Simulation summary

At the BLYP level, LuLaH2O2S2 in Pm shows a calculated lowest direct band-gap energy E_dir of 2.929 eV.
According to HSE06+D3(BJ), S8O in Pca2_1 (at 8 GPa) has a calculated lowest direct band-gap energy E_dir of 2.810 eV.
According to HSE06, CdS in R3m has a calculated lowest direct band-gap energy E_dir of 2.193 eV. Measurements on CdS (wurtzite, P63mc) find a band gap of 2.41 eV (300 K).
According to HSE06, Mg3S2Te in P6_3mc has a calculated lowest direct band-gap energy E_dir of 2.334 eV.
According to r2SCAN, Cu2In2Te3S in C2 (+0.8% uniaxial strain along [001]) has a calculated lowest direct band-gap energy E_dir of 0.400 eV.
According to HSEsol, monoclinic WZnO4 has a calculated lowest direct band-gap energy E_dir of 4.409 eV.
At the MN12-SX level, CdMg2As2O8 in P-1 shows a calculated lowest direct band-gap energy E_dir of 4.619 eV.
According to evGW0@r²SCAN, SiO2 in P6_222 has a calculated lowest direct band-gap energy E_dir of 9.504 eV. In experiments on SiO2 (P42/mnm), the optical gap is 8.75 eV (single crystal, 290 K, optical absorption threshold).
At the HSE06 level, Sn8TeO7 in Cm shows a calculated lowest direct band-gap energy E_dir of 1.857 eV.
At the HSE06 level, YCa2SbO6 in Fm-3m shows a calculated lowest direct band-gap energy E_dir of 5.034 eV and a median optical transition energy E_med of 10.95 eV.
According to PBE0-1/3, C16H8O3 in P212121 has a calculated lowest direct band-gap energy E_dir of 5.050 eV.
According to DD-RSH-CAM, Cd2GeO4 in I4/mmm has a calculated lowest direct band-gap energy E_dir of 3.708 eV and a median optical transition energy E_med of 10.59 eV.